## HfSiO₄ (hafnium silicate) (I-4m2)
PBE0@PBE results
computed energy band gap: 6.60 eV
lab value: HfSiO4 (amorphous): band gap 6.0 eV

## Ge2Bi2S5, sheet
HSE06 results
computed energy band gap: 1.18 eV

## W2Mo2Se3Te5 (P3m1), +1% uniaxial strain along [0001]
HSE06@PBE results
computed energy band gap: 0.93 eV

## CuPt-ordered Ga₂PAs
HSE06@PBE results
computed energy band gap: 1.51 eV
lab value: GaP0.5As0.5 (alloy, F-43m): band gap 2.05 eV

## zincblende magnesium sulfide, uniaxial strain ∥ [111]: -0.75%
GW (G0W0@LDA) results
computed energy band gap: 5.03 eV

## Al3PAs2 (I-4m2)
SCAN results
computed energy band gap: 1.79 eV

## W₄S₃Se₄Te (P3m1), P = 2 GPa
GW (G0W0@PBE) results
computed energy band gap: 0.90 eV

## 2H-WSe2 (P63/mmc), -3.6% uniaxial strain along [0001]
B3LYP results
computed energy band gap: 1.64 eV
lab value: WSe2 (P63/mmc): band gap 1.2 eV (n-type)

## LaLuSc₂O₆ (P-3m1)
HSE06 results
computed energy band gap: 4.85 eV

## Au₄InBi (P-6m2)
SCAN results
computed energy band gap: 0.00 eV

## Ta₃NbNi₈ (P3m1)
LDA results
computed energy band gap: 0.00 eV

## antifluorite potassium selenide, (001) in-plane biaxial strain of +3%, no out-of-plane cell relaxation
GW (G0W0@PBE) results
computed energy band gap: 3.65 eV

## HfZrSnO6 (P3m1)
HSE06 results
computed energy band gap: 3.77 eV

## Ru7Ag3 (P-6m2), on the lattice of Ru7Rh3
LDA results
computed energy band gap: 0.00 eV

## cubic double perovskite Ba₂BiTaO₆, uniaxial strain ∥ [001]: +1.5%
LDA results
computed energy band gap: 2.53 eV
lab value: Ba2BiTaO6 (R-3): band gap 3.2 eV (film, 40 nm, optical absorption)

## SnSiC2 (P-6m2)
rSCAN results
computed energy band gap: 0.63 eV